B2 PtMn (#221) by WC (remark: not the ground state) → net spin moment 2.22 μ_B/atom
NiAs-type chromium(II) telluride (#194) by LDA → net spin moment 1.87 μ_B/atom; vs observed: saturation moment per atom = 1.065 μB (10 K, magnetisation against field)
CuZnO2 (P3m1) by LDA → net spin moment 0.00 μ_B/atom
orthorhombic K4VBi2 (#63) by GGA-PBE → net spin moment 0.00 μ_B/atom
BiFe2AlO6 (R3), -4.5% biaxial strain in the (0001) plane by GGA-PBE → net spin moment 0.00 μ_B/atom
trigonal CoHg5O6 (#156) by GGA-PBE → net spin moment 0.27 μ_B/atom
tetragonal Ce2NbVO8 (#82) by r²SCAN → net spin moment 0.17 μ_B/atom
CoCu3 (Cmmm) by vdW-DF-C09 → net spin moment 0.36 μ_B/atom
FeGe2 (Fmmm), at 10 GPa by GGA-PBEsol → net spin moment 0.00 μ_B/atom
tetragonal VNi3 (#139), lattice parameters set to VPd3 values by GGA-PBE → net spin moment 0.00 μ_B/atom
monoclinic Cr3AgO6 (#12) by r²SCAN → net spin moment 0.70 μ_B/atom
MnGa2SiO6 (P-6m2), at 6 GPa by GGA-PBEsol → net spin moment 0.42 μ_B/atom
hexagonal YCo5 (#191), (0001) in-plane biaxial strain of -1.5% by LDA → net spin moment 1.08 μ_B/atom; vs observed: unstrained YCo5 (P6/mmm): saturation moment per atom = 1.283 μB (powder, 4.24 K, magnetization in fields up to 70 kOe)
1T-iron dichloride (#164) by r²SCAN+rVV10 → net spin moment 1.33 μ_B/atom; vs observed: FeCl2 (R-3m): saturation moment per atom = 1.467 μB (single crystal, in a saturating field, 4.2 K, saturation magnetisation above the metamagnetic transition)
tetragonal CaCo2As2 (#139) by LDA → net spin moment 0.25 μ_B/atom
trigonal VSnPtSe6 (#156), +2% (0001) biaxial strain, out-of-plane dimension fixed by rev-vdW-DF2 → net spin moment 0.14 μ_B/atom
HfMoTi2O8 (Cmmm) by TPSS → net spin moment 0.17 μ_B/atom
CuCr2O4 (Fd-3m) by PBE+U → net spin moment 0.71 μ_B/atom; vs observed: CuCr2O4 (spinel): saturation moment per atom = 0.103 μB (4 K)
B2 MnPd (Pm-3m), +1.5% biaxial strain in the (001) plane by WC → net spin moment 0.00 μ_B/atom
cubic MgMn4O8 (#216) by LDA → net spin moment 0.79 μ_B/atom
trigonal CoMg5O6 (#156) by GGA-PBEsol → net spin moment 0.25 μ_B/atom
vanadium(IV) oxide(B) (#12), [100] axis strained uniaxially by -3% by vdW-DF-cx → net spin moment 0.33 μ_B/atom
Ta2TiCrO8 (Imm2) by GGA-PBE → net spin moment 0.33 μ_B/atom
Mo4AlS8 (F-43m), -0.75% biaxial strain in the (001) plane by GGA-PBEsol → net spin moment 0.03 μ_B/atom